We ran rev-vdW-DF2 on tellurium disulfide in R-3m and found that its volume is 24.8 A^3/atom.
When SnVMoS6 in P3m1 (at 2 GPa) is calculated with rev-vdW-DF2, the a is 3.380 Å, the c lattice constant is 16.70 Å, the D_calc is 4.604 g/cm3, the mean distance to the closest neighbouring atom is 2.447 Å, the shortest center-to-vertex distance in the Mo coordination polyhedron is 2.447 Å and the longest Mo–X distance (X = first-shell neighbor) is 2.447 Å.
When platinum monobismuthide in P6₃/mmc (keeping the PtSb lattice) is calculated with PBEsol, the incompressibility is 191 GPa.
We ran r2SCAN on Ti₂Ir₂Co₂ZnAl in P-4m2 and found that its N(E) within ~0.2 eV of EF is 0.316 states/eV per atom, its spin polarization P close to the Fermi level is 70.72 %, its G_Hill is 83.74 GPa, its modulus of elasticity (Hill average) is 220.5 GPa, its C11 is 344.2 GPa and its C12 is 89.37 GPa.
We ran PBEsol on LaEuNi₂O₆ in P4/mmm and found that its total magnetic moment per atom is 0.60 μB per atom.
When C20H8N2S4 in P21 (at 4.5 GPa) is calculated with r2SCAN+D3(BJ), the average electron effective mass is 5.52 m₀.
We ran EAM (force field) on AlMo in I4₁/amd and found that its volume is 17.1 A^3/atom.
We ran TASK on B3P2As in P3m1 and found that its average electron effective mass is 0.29 m₀.
We ran GFN1-xTB (tight binding) on Pb₅Se₅Te in C2/m and found that its volume is 27.6 A^3/atom.
We ran r2SCAN on Lu₂GeTe in I-42d and found that its volume is 35.5 A^3/atom.
When Ni in Fm-3m (+1.5% biaxial strain in the (110) plane) is calculated with OFR2, the total magnetic moment per atom is 0.68 μB per atom. Experimentally, unstrained Ni (Fm-3m) has a saturation moment per atom of 0.616 μB.
We ran PBEsol on Tl₂GeSe₃ in P-1 and found that its a is 6.810 Å, its unit cell dimension b is 6.836 Å, its c lattice constant is 8.683 Å, its D_calc is 7.053 g/cm3 and its mean distance to the closest neighbouring atom is 2.599 Å. In the lab, Tl2GeSe3 (P-1) shows a = 6.925, b = 6.934, c = 8.771 Å (X-ray diffraction, on the paper's own axes) and a density of 6.81 g/cm³ (triclinic, X-ray density).
We ran HSE06 on Fr5BrClI3 in P1 (Cm order with 42% unlike pairs) (remark: doubtful: it includes the strain energy of another functional's geometry) and found that its relative energy vs. the Cm ordering with 37% heteroatomic pairs is -0.467 meV/atom.
We ran PBEsol on ThFe₂Si₂ in I4/mmm (-3.6% strain applied along the [100] axis) and found that its volume is 15.0 A^3/atom.
We ran r2SCAN on Ni₅AlAs in P4/mmm and found that its a is 3.616 Å, its c lattice constant is 6.341 Å, its D_calc is 7.918 g/cm3 and its mean distance to the closest neighbouring atom is 2.370 Å.
When Ga₂AlNP₂ in P3m1 is calculated with HSE06, the calculated bandgap is 0.00 eV.